Simulation summary

Calculations on La2YAlO6 (space group Cmc21, #36) with r2SCAN+rVV10 yield a shear modulus of 56 GPa and a Young's modulus of 147 GPa.
With a hybrid's calculation of manganese's light (HSE06 ΔSCF on r2SCAN+U's structure, scaled to measurement), we obtain for Sr2CdWO6 (space group P21/c, #14) an energy of Mn²⁺'s emission of 1.81 eV.
Calculations on Hg2CdZnS4(001) (space group P-4, #81) with r2SCAN meta-GGA yield a surface energy of 0.18 J/m2.
With the RPA on parting layers (on PBEsol's orbitals, with r2SCAN+rVV10's spacing and relaxation), we obtain for CaP2O6N2H6 (space group P-3, #147) an exfoliation energy by the RPA of 94.4 meV/Å².